Computed values

compound, space group, system, method, remark, result, lab value
rhombohedral Lu₄PtAuAg₂, R3̄m, -, PET-OMAD-S (machine-learned potential), -, single-crystal elastic constant C44 31.33 GPa, -
tetragonal AgLiSe, P4/mmm, -, PBEsol, -, single-crystal elastic constant C44 -0.31 GPa, -
cubic chromium (Cr), Im3̄m, -, LDA, doubtful, single-crystal elastic constant C44 106.2 GPa; ν_VRH 0.302; longitudinal sound speed in the polycrystalline material 7.800 km s⁻¹; vt (polycrystal) 4.154 km s⁻¹; elastic Debye temperature θD 624.1 K, "C44 99 GPa (bcc, 298 K), Poisson's ratio 0.21 (293 K), longitudinal speed of sound 6.608 km/s (polycrystal, 293 K), transverse speed of sound 4005 m/s (293 K), Debye temperature 630 K (low-temperature value)"
In2GaN3, P3m1, -, PET-OMat-S (machine-learned potential), -, single-crystal elastic constant C44 53.46 GPa; ν_VRH 0.290; empirically estimated Vickers hardness 9.577 GPa; longitudinal sound speed in the polycrystalline material 5.766 km s⁻¹; vt (polycrystal) 3.136 km s⁻¹; elastic Debye temperature θD 425.7 K, -
tetragonal LaCeB₈C₄, I4/mmm, -, PET-OMat-S (machine-learned potential), -, single-crystal elastic constant C44 76.24 GPa, -
trigonal SnPtS₄, P3̄m1, -, PET-OMAD-S+D3(BJ) (machine-learned potential), doubtful: it relaxed to a cell whose proportions differ from the given one's by over 8%, single-crystal elastic constant C44 29.17 GPa; ν_VRH 0.274, -
rhombohedral MgSbSe₃, R3̄, -, PET-OMAD-S+D3(BJ) (machine-learned potential), -, single-crystal elastic constant C44 15.06 GPa; ν_VRH 0.252, -
trigonal Ta₂VC₃, P3̄m1, -, PET-OMat-S (machine-learned potential), -, single-crystal elastic constant C44 216.3 GPa; ν_VRH 0.239; longitudinal sound speed in the polycrystalline material 6.819 km s⁻¹; vt (polycrystal) 3.994 km s⁻¹; elastic Debye temperature θD 601.5 K, -
rhombohedral Ni₂Cu₃Al₂, R3m, -, PET-OMat-S (machine-learned potential), -, single-crystal elastic constant C44 53.65 GPa; ν_VRH 0.334; longitudinal sound speed in the polycrystalline material 5.379 km s⁻¹; vt (polycrystal) 2.686 km s⁻¹; elastic Debye temperature θD 388.0 K, -
trigonal In₃PAs₂, P3m1, -, MACE-MPA-0 (machine-learned potential), -, single-crystal elastic constant C44 19.78 GPa; ν_VRH 0.325; empirically estimated Vickers hardness 3.455 GPa; longitudinal sound speed in the polycrystalline material 4.170 km s⁻¹; vt (polycrystal) 2.123 km s⁻¹; elastic Debye temperature θD 231.5 K, -
ScBiAl2O6, R3, -, MACE-MPA-0 (machine-learned potential), -, single-crystal elastic constant C44 77.72 GPa; ν_VRH 0.257; longitudinal sound speed in the polycrystalline material 6.511 km s⁻¹; vt (polycrystal) 3.723 km s⁻¹; elastic Debye temperature θD 557.1 K, -
Fe5Co4Pt, P4/mmm, -, SevenNet-l3i5 (machine-learned potential), -, single-crystal elastic constant C44 133.2 GPa; ν_VRH 0.325; longitudinal sound speed in the polycrystalline material 5.526 km s⁻¹; vt (polycrystal) 2.817 km s⁻¹; elastic Debye temperature θD 420.6 K, -
hexagonal HfSiC₂, P6₃mc, -, PET-OMat-S (machine-learned potential), -, single-crystal elastic constant C44 27.36 GPa, -
rhombohedral TaCuAl₁₀, R3̄, -, PET-OMat-S (machine-learned potential), -, single-crystal elastic constant C44 28.23 GPa; ν_VRH 0.343; longitudinal sound speed in the polycrystalline material 5.515 km s⁻¹; vt (polycrystal) 2.697 km s⁻¹; elastic Debye temperature θD 357.0 K, -
tetragonal scandium tantalate (ScTaO₄), I4̄m2, -, SevenNet-l3i5 (machine-learned potential), -, single-crystal elastic constant C44 31.27 GPa, -
rhombohedral SnAl₂HfO₆, R3, -, MACE-MPA-0 (machine-learned potential), -, single-crystal elastic constant C44 48.74 GPa; ν_VRH 0.320; longitudinal sound speed in the polycrystalline material 6.062 km s⁻¹; vt (polycrystal) 3.119 km s⁻¹; elastic Debye temperature θD 466.2 K, -
InAlBi2, R3m, on the lattice of InAlSb2, PBE+D3, -, single-crystal elastic constant C44 15.37 GPa; ν_VRH 0.362; longitudinal sound speed in the polycrystalline material 3.372 km s⁻¹; vt (polycrystal) 1.569 km s⁻¹; elastic Debye temperature θD 164.5 K, -
trigonal Y₂InN₃, P3̄m1, -, MACE-MPA-0 (machine-learned potential), -, single-crystal elastic constant C44 76.04 GPa; ν_VRH 0.263; longitudinal sound speed in the polycrystalline material 6.434 km s⁻¹; vt (polycrystal) 3.650 km s⁻¹; elastic Debye temperature θD 498.6 K, -
tetragonal Na₄TaO₄, I4/m, -, SevenNet-0 (machine-learned potential), -, single-crystal elastic constant C44 22.14 GPa, -
tetragonal CaCr₂PAs, I4mm, -, MACE-MPA-0 (machine-learned potential), doubtful: it relaxed to a cell whose proportions differ from the given one's by over 8%, single-crystal elastic constant C44 22.72 GPa; ν_VRH 0.320; longitudinal sound speed in the polycrystalline material 4.417 km s⁻¹; vt (polycrystal) 2.275 km s⁻¹; elastic Debye temperature θD 292.4 K, -
tetragonal Ga₂AlPAs₂, I4̄m2, -, PET-OMAD-S (machine-learned potential), -, single-crystal elastic constant C44 48.26 GPa; ν_VRH 0.272; empirically estimated Vickers hardness 5.619 GPa; longitudinal sound speed in the polycrystalline material 5.202 km s⁻¹; vt (polycrystal) 2.911 km s⁻¹; elastic Debye temperature θD 344.9 K, -
tetragonal CuZn₂ScSe₄, I4̄2m, -, PET-OMat-S (machine-learned potential), -, single-crystal elastic constant C44 23.94 GPa; ν_VRH 0.358; longitudinal sound speed in the polycrystalline material 4.110 km s⁻¹; vt (polycrystal) 1.934 km s⁻¹; elastic Debye temperature θD 224.1 K, -
trigonal ordered SnS₀.₅Se₁.₅, P3m1, -, MACE-MPA-0+D3(BJ) (machine-learned potential), -, single-crystal elastic constant C44 8.41 GPa, -
trigonal ordered Cd₀.₅Hg₀.₅S₀.₇₅Te₀.₂₅, P3m1, -, MACE-MPA-0 (machine-learned potential), -, single-crystal elastic constant C44 11.73 GPa; ν_VRH 0.351; longitudinal sound speed in the polycrystalline material 3.144 km s⁻¹; vt (polycrystal) 1.508 km s⁻¹; elastic Debye temperature θD 163.8 K, -
Mg2GeSiO6, R3, -, SevenNet-0 (machine-learned potential), -, single-crystal elastic constant C44 75.48 GPa; ν_VRH 0.274; longitudinal sound speed in the polycrystalline material 8.416 km s⁻¹; vt (polycrystal) 4.695 km s⁻¹; elastic Debye temperature θD 732.6 K, -
Cu6S3SeTe2, P3m1, -, PET-OMat-S (machine-learned potential), -, single-crystal elastic constant C44 11.22 GPa, -
trigonal ordered Ta₀.₅Nb₀.₅N, P3m1, -, SevenNet-0 (machine-learned potential), -, single-crystal elastic constant C44 27.42 GPa, -
hexagonal-diamond germanium, P6₃/mmc, relaxed from the hexagonal diamond structure, PBE, -, single-crystal elastic constant C44 35.18 GPa; E − E(P63/mmc) 6.17 meV atom⁻¹; ν_VRH 0.210; empirically estimated Vickers hardness 6.547 GPa; longitudinal sound speed in the polycrystalline material 4.844 km s⁻¹; vt (polycrystal) 2.935 km s⁻¹, "Ge (Fd-3m): longitudinal speed of sound 5400 m/s (low frequency), transverse speed of sound 3.1 km/s (293 K); Ge (diamond, Fd-3m): Poisson's ratio 0.27 (300 K), Knoop hardness 800 kgf/mm², or 7.85 GPa (298 K)"
trigonal PbGe₁₁, P3m1, -, PET-OMAD-S (machine-learned potential), -, single-crystal elastic constant C44 26.25 GPa; ν_VRH 0.267; longitudinal sound speed in the polycrystalline material 4.133 km s⁻¹; vt (polycrystal) 2.330 km s⁻¹; elastic Debye temperature θD 266.8 K, -
hexagonal ZrCo₆Ge₄Si₂, P6̄m2, -, PET-OMat-S (machine-learned potential), -, single-crystal elastic constant C44 82.35 GPa; ν_VRH 0.261; longitudinal sound speed in the polycrystalline material 6.305 km s⁻¹; vt (polycrystal) 3.586 km s⁻¹; elastic Debye temperature θD 506.7 K, -
A-type lutetium oxide, -, -, MACE-MPA-0 (machine-learned potential), -, single-crystal elastic constant C44 89.21 GPa, -
trigonal Cd₂HgTe₃, P3m1, -, LDA, -, single-crystal elastic constant C44 12.16 GPa; ν_VRH 0.357; longitudinal sound speed in the polycrystalline material 3.103 km s⁻¹; vt (polycrystal) 1.463 km s⁻¹; elastic Debye temperature θD 151.8 K, -